DFT results

* CaAg2SiSe3S (space group P1): DFT-PBEsol (remark: doubtful: it relaxed to a cell whose proportions differ from the given one's by over 8%) mean atomic volume 22.7 Å^3/atom
* Ag5Al (space group P4/mmm), -1.5% uniaxial strain parallel to [100]: DFT (LDA) density of electronic states g(E) within roughly 0.2 eV on either side of the Fermi level 0.279 states/eV per atom, ΔE vs. the undeformed cell 0.970 meV per atom, tension-positive uniaxial stress -1.722 GPa
* RbCaAs (space group P4/nmm): optPBE-vdW computed smallest direct gap 1.488 eV
* Fe2AsPTe2 (space group P-1): DFT-HSE06 computed electronic band gap 1.71 eV
* V4RhAu3 (space group I4/mmm), lattice parameters set to Ta4RhAu3 values: AM05 net magnetic moment μ 0.00 Bohr magnetons per atom
* LaCoZn (space group P-6m2): DFT-r2SCAN (remark: doubtful: a missing or small moment may come from starting with too little spin, or none) enthalpy of formation -0.01 eV per atom
* SnTiSiGeO7 (space group P1): DFT-HSE06 ρ_calc 4.682 g cm⁻³, mean distance to the closest neighbouring atom 1.745 Å, unit cell dimension a 4.672 Å, b lattice parameter 5.428 Å, cell length c 5.486 Å, average of the 6 shortest interatomic distances from the Ti site 1.995 Å
* NiCuIn4 (space group P4/mmm): DFT-PBEsol ρ(300 K) 5.1 uOhm cm
* Ga5AlAs6 (space group P3m1): DFT-r2SCAN ρ_calc 5.013 g cm⁻³, mean distance to the closest neighbouring atom 2.452 Å, unit cell dimension a 3.996 Å, cell length c 19.76 Å, average of the 4 shortest interatomic distances from the As site 2.455 Å
* SrMgO2 (space group P3121), lattice parameters set to BaMgO2 values: DFT-r2SCAN mean distance to the closest neighbouring atom 2.141 Å, average of the 4 shortest interatomic distances from the Sr site 2.605 Å
* cesium hexafluoroplatinate(IV) (space group Fm-3m): rSCAN (remark: doubtful: it includes the strain energy of another functional's geometry) enthalpy of formation -2.39 eV per atom
* antiperovskite Li3SeF: PBEsol+D3 computed electronic band gap 4.10 eV
* VMnIrNi (space group Pmmm), +1% uniaxial strain parallel to [100]: DFT-PBEsol (remark: doubtful) density of electronic states g(E) within roughly 0.2 eV on either side of the Fermi level 0.793 states/eV per atom, mean magnitude of the group velocity on the Fermi surface 3.261 10⁵ m/s, spin polarization P close to the Fermi level 3.58 %, largest atomic spin magnetic moment 1.924 μ_B, ΔE vs. the undeformed cell 0.918 meV per atom, tension-positive uniaxial stress 2.302 GPa
* Ti4InMgC2 (space group P-6m2): SCAN density of electronic states g(E) within roughly 0.2 eV on either side of the Fermi level 0.525 states/eV per atom
* Be3ZnSe4 (space group P-43m), under an applied pressure of 12 GPa: DFT-r2SCAN average lattice thermal conductivity at 300 K 37.86 W m⁻¹ K⁻¹, orientation-averaged phonon thermal conductivity at 300 K for isotopically pure material 44.34 W m⁻¹ K⁻¹
* CdIn4Sb4S (space group R3m): r2SCAN+D3(BJ)+SOC enthalpy of formation -0.30 eV per atom
* V3S2Se3Te (space group Cm): r2SCAN+D3(BJ) enthalpy of formation -0.85 eV per atom
* HfSn2Se6 (space group R-3), +3.6% uniaxial strain parallel to [11-20]: HSE06+D3(BJ) computed electronic band gap 0.44 eV
* LiClF2 (space group C2/m): PET-MAD-S 1.6+D3(BJ) (machine-learned potential) (remark: without LO-TO splitting) maximum zone-center phonon frequency (no LO-TO splitting) 482 cm⁻¹
* BaPtSb (space group P-6m2): DFT (LDA) density of electronic states g(E) within roughly 0.2 eV on either side of the Fermi level 0.692 states/eV per atom, mean magnitude of the group velocity on the Fermi surface 4.312 10⁵ m/s
* Ba2ScZrO6 (space group Fm-3m): DFT-r2SCAN bulk elastic modulus 142 GPa
* K2InH5 (space group P4/mmm): DFT-PBEsol lowest q = 0 optical phonon frequency ν_opt (minus sign if imaginary) 69.10 cm⁻¹
* PtRh2 (space group P-3m1), lattice parameters set to PtPd2 values: DFT-PBEsol phonon-limited basal-plane resistivity at 300 K 7.936 uOhm cm, 300 K lattice-scattering resistivity along c 9.754 uOhm cm, total EPC strength λ 0.471, electron MFP at 300 K 5.094 nm
* gallium(II) sulfide (space group Pnnm), +1% uniaxial strain parallel to [100]: DFT-r2SCAN lowest q = 0 optical phonon frequency ν_opt (minus sign if imaginary) 67.73 cm⁻¹, average ε∞ 6.319, mean long-wavelength refractive index 2.514; vs experiment: GaS (P63/mmc): electronic permittivity 7.2 (in the basal plane, at 295 K, by far-infrared transmission, on a single crystal); unstrained GaS (P63/mmc): refractive index 2.715 (at 633 nm)